According to WC, Mn3Si4 (No. 139) (treated as non-magnetic) (remark: doubtful: it includes the strain energy of another functional's geometry) has an E − EFM (FM-initialized reference) of 0.24 meV per Mn atom. At the DFT (PBEsol) level, BaLuTe2Br (No. 123) shows a volume per atom of 35.5 Å³ per atom. Experimentally, MnO2 (P42/mnm) has a band gap of 0.25 eV (pyrolusite) and an ordered moment of 2.34 μB (rutile, for Mn, neutron scattering). At the hybrid DFT (HSE06) level, beta-MnO2 (No. 136) shows a theoretical minimum direct band gap of 1.808 eV and a max. atomic spin moment ms of 2.527 μB. At the LAK level, In2Al3P2Sb3 (R3m) shows a theoretical minimum direct band gap of 0.329 eV. At the DFT (LDA) level, CoPtAl6 (No. 187) shows an average DOS within approximately ±0.2 eV of the Fermi level of 0.346 states/eV per atom. According to EAM (force field), Cu4Al (No. 198) ((110) plane strained biaxially by +1%) has a volume per atom of 13.2 Å³ per atom. When C4H12CuN2O6 (C2/c) is measured, the volume is 8.51 Å³/atom (diffraction). According to vdW-DF-C09, C4H12CuN2O6 (No. 15) has a volume per atom of 7.6 Å³ per atom. According to HSE06+BSE, CSe2 (No. 136) has a ground-state direct-exciton binding energy of 2.228 eV. At the r2SCAN+rVV10 level, AgPbSBr (No. 129) shows a volume per atom of 34.8 Å³ per atom. In the lab, Fe2AlB2 (orthorhombic Fe2AlB2 type, Cmmm) shows an ordered moment of 1 μB (powder, for Fe, magnetometry). At the DFT (PBEsol) level, Fe2AlB2 (No. 65) (120° spiral magnetic order) shows an average DOS within approximately ±0.4 eV of the Fermi level of 0.650 states/eV per atom and a max. atomic spin moment ms of 0.864 μB. At the DFT (r2SCAN) level, RuNiPtTi (No. 216) shows an average DOS within approximately ±0.2 eV of the Fermi level of 0.975 states/eV per atom, an average Fermi velocity of 2.295 10⁵ m/s, an electron spin polarization in an energy window around EF of -43.31 % and a max. atomic spin moment ms of 1.265 μB. At the PBEsol+SOC level, Pt4NiCd (No. 123) shows an average DOS within approximately ±0.2 eV of the Fermi level of 1.007 states/eV per atom, a max. atomic spin moment ms of 0.642 μB and a max. abs. orbital moment on a single atom of 0.054 μB.